First-principles data

[r²SCAN] Y3MgRh8 [R3m]: Y-4d N(E_F) per eV per Y atom = 0.33, Rh-4d N(E_F) per eV per Rh atom = 0.64
[r²SCAN] cubic Ti6PtAu [Pm-3, No. 200]: Fermi-level DOS including spin-orbit effects = 0.76 per eV per atom
[r²SCAN] orthorhombic ScHf2NiIr2Al3 [Amm2, No. 38]: interband ε_2 at 3 eV = 15, interband ε_2 at 5 eV = 11
[GW (G0W0@r2SCAN)] orthorhombic ErCoO3 [Pnma, No. 62] (remark: 4f levels left out): calculated E_g^dir = 1.69 eV, Z factor at the valence band edge = 0.65, quasiparticle residue at the bottom of the conduction band = 0.67
[r2SCAN+rVV10] monoclinic TlAuHfTe3 [P21/m, No. 11]: number of electrons in occupied 6s states per Tl atom = 1.9, occupied Tl 6s band centre relative to the VBM = -5.44 eV, number of electrons in occupied 6p states per Tl atom = 1.1, number of electrons in occupied 5d states per Au atom = 9.7, occupied Au 5d band centre relative to the VBM = -4.75 eV, number of electrons in occupied 5d states per Hf atom = 2.9
[r²SCAN] hexagonal Eu2Au3In4 [P-62m, No. 189]: largest local spin moment inside an integration sphere = 6.89 μ_B
[r2SCAN shifted to the HSE06 gap] monoclinic Ba2SrMoO6 [C2/m, No. 12]: index of refraction for b-polarized light (589 nm) = 2.18, n(589 nm) at 5° from the a axis = 2.19, refractive index n for 589 nm light polarised almost normal to the a–b plane = 2.20
[r²SCAN] monoclinic BiMgF5 [C2/c, No. 15]: effective electron mass in the b direction = 0.86 m₀, electron effective mass perpendicular to the bc plane = 1.9 m₀, electron effective mass along the c axis = 2.2 m₀
[r²SCAN] hexagonal Y3Mg3RhCu2 [P-62m, No. 189]: interband ε_2 at 0.5 eV = 93, interband ε_2 at 0.75 eV = 61, interband ε_2 at 1 eV = 37, interband ε_2 at 1.25 eV = 17, interband ε_2 at 1.5 eV = 16, interband ε_2 at 2 eV = 13
[r²SCAN] rhombohedral Ca2NiRh3 [R-3m, No. 166]: average volume per atom = 17 Å^3/atom
[r²SCAN] V3Rh5 [Cmmm]: average atomic basin volume of vanadium from Bader analysis = 9.5 Å³, average atomic basin volume of rhodium from Bader analysis = 15.9 Å³
[r²SCAN] rhombohedral Y3Pd7Ag2 [R-3m, No. 166]: electric field gradient (EFG) V_zz at silver nuclei = -10.6 ×10²¹ V/m², quadrupole asymmetry parameter for silver = 0.00
[r²SCAN] orthorhombic SrPb2NpO8 [Cmmm, No. 65]: Np spin moment magnitude (with SOC) = 0.90 μ_B
[r²SCAN] monoclinic NaMnO4 [P21/c, No. 14]: conduction-band effective mass = 5.50 m₀
[r2SCAN+U] monoclinic K2Mn2CrO6 [C2, No. 5]: magnetization = 0.16 T
[r2SCAN+U] natalyite (NaVSi2O6): band-gap shift per unit pressure = 4.7 meV/GPa, calculated volumetric deformation potential of the energy gap = -0.58 eV, calculated direct-gap volume deformation potential a_V = -0.55 eV, d ln M/d ln V = 0.15, inverse volume compressibility = 123 GPa [experiment: bulk modulus 114.7 GPa (single crystal, single-crystal XRD in diamond-anvil cell to 11 GPa)]